Computed values

Pb5ZnTe6 (C2/m) / DFT (r2SCAN) / average volume per atom 33.1 Å³ per atom
beta-gallium(II) selenide (P63/mmc) / PBE+D3(BJ) / orientationally averaged effective hole mass (harmonic average) 0.217 m_e; vs experimental value: hole mass = 0.8 m_e (hexagonal, in the basal plane)
2H-tungsten telluride (P63/mmc), ultrathin sheet, 2-layer / SCAN / theoretical lowest direct band-gap energy E_dir 1.133 eV
(11-20)-oriented ScTlS2 surface (P63/mmc), 5.6 Å thick layer / DFT (PBEsol) / ionisation energy 4.49 eV
Cu2O (Pn-3m), (111) surface, 9.8 Å film / DFT (r2SCAN) / theoretical energy band gap 0.76 eV; vs experimental value: bulk Cu2O (cubic, Pn-3m): band gap = 2.17 eV (298 K)
GaNbS2Se2 (Pm), ultrathin sheet, 1-layer / HSE03 / theoretical energy band gap 0.48 eV
Ni5Al3 (Cmmm), Cu substituting for Ni (next to 6 Al and 7 Ni), under -2% of biaxial strain in the (001) plane ({110} on the underlying tetragonal axes), 10% Cu / DFT (PBEsol) / a-axis length 6.449 Å / lattice constant b 7.241 Å / lattice parameter c 3.821 Å / mean dopant–neighbour distance over the 13 closest atoms 2.561 Å / relative variation of the volume per atom 0.691 %
YSc4N5 (C2/m) / hybrid DFT (HSE06) / theoretical energy band gap 0.97 eV
CdZnS2 (P-4m2), Ga-for-Cd substitution, 1/8 substitution / DFT (r2SCAN) / a-axis length 3.965 Å / lattice parameter c 5.678 Å / mean dopant–neighbour distance over the 4 closest atoms 2.360 Å / relative variation of the volume per atom -0.055 %
B2NP (R3m), neutral B monovacancy (next to 3 N and 1 P), 28-atom supercell, referenced to the pure elements / PET-OMat-S (machine-learned potential) / ΔE_f 1.17 eV
MnFeSeTe (Pmm2), sheet, 1 layer / PBE+D3(BJ) / average nearest-neighbour interatomic distance 2.436 Å / thickness between the outermost atoms 3.449 Å / a-axis length 3.509 Å / lattice constant b 3.624 Å
α-LiAlO2 (R-3m), (11-20) surface, 8.5 Å film / DFT (PBEsol) / ionisation energy 5.93 eV
Re3MoS3Se2Te3 (Cm) / DFT (PBE) (remark: doubtful: it includes the strain energy of another functional's geometry) / energy relative to the composition-weighted average of Mo4S3Se2Te3 and Re4S3Se2Te3 in their Cm forms 8.367 meV/atom
MnP-type PdSi (Pnma), (100) surface, 11.2 Å film / DFT (PBE) / average nearest-neighbour interatomic distance 2.435 Å / film thickness measured between the outermost atomic centers 10.19 Å / minimum interatomic distance 2.388 Å
spinel HgAl2S4, Co-for-Al substitution, 6.25% Co-doped / r2SCAN0 / theoretical width of the largest electronic gap close to E_F 3.333 eV / theoretical occupied-unoccupied gap 3.333 eV
brookite TiO2 (Pbca) / DFT (PBE) / average volume per atom 11.0 Å³ per atom; vs experimental value: volume = 10.72 Å³/atom (diffraction)
orthorhombic NiGe (Pnma), (001) surface, 8.6 Å film / RPBE / electron work function 4.18 eV
CsGaSe3 (P21/c), (010) surface, 12.8 Å film / DFT (LDA) / electron affinity χ 2.77 eV
Hf3ZrO8 (I-42m) / HSE06@PBE / theoretical energy band gap 6.36 eV
(100)-oriented V3B4 surface (Immm), 5.9 Å thick layer / DFT (LDA) / electronic density of states near the Fermi level (within about 0.2 eV) 0.536 states/eV per atom
ZrTa5C6 (P-3m1), neutral C interstitial, 36-atom supercell, referenced to the pure elements / rev-vdW-DF2 (remark: doubtful: it includes the strain energy of another functional's geometry) / ΔE_f 4.47 eV
3C-SiC (F-43m), P substituting for C, 12.5% P / DFT (PBEsol) / theoretical occupied-unoccupied gap 0.000 eV
HfTa3Se5O3 (Pmm2) / MACE-MPA-0 (machine-learned potential) / formation energy from the elements -1.46 eV per atom
MgZnO2 (C2/m), (100) surface, 19.3 Å film / AM05 / ionisation energy 4.90 eV
Au2InGa2 (P63/mmc), neutral Au-on-In antisite, 30-atom supercell, referenced to the pure elements / SevenNet-l3i5 (machine-learned potential) / ΔE_f 0.56 eV
ReSTe (F-43m) / hybrid DFT (HSE06) / theoretical energy band gap 0.60 eV
CdHg2Zn3Se6 (Cm) / MACE-MPA-0 (machine-learned potential) / lowest zone-center optical phonon frequency (negative if imaginary) 27.35 cm⁻¹
(11-20)-oriented InAlAsSb surface (P3m1), 4.3 Å thick layer / DFT (LDA) / ionisation energy 5.51 eV
NbTiSiGe (Pmmm), Ta-for-Nb substitution (site 1 of 2), 25% Ta-doped / PBE+SOC / electronic density of states near the Fermi level (within about 0.4 eV) 0.510 states/eV per atom
Ge4S2SeTe (Cm), (010) surface, 4.0 Å film / PET-OMat-S (machine-learned potential) / specific surface energy 0.18 J m⁻²
SnSi5GeC5 (Cm) / DFT (PBEsol) / average volume per atom 12.7 Å³ per atom
Nb4TaC5 (Amm2) / PET-MAD-S 1.6 (machine-learned potential) / G_H 73.51 GPa / Young's modulus E in the Hill approximation 199.4 GPa / maximum phonon frequency at Γ (simulation cell) 477.6 cm⁻¹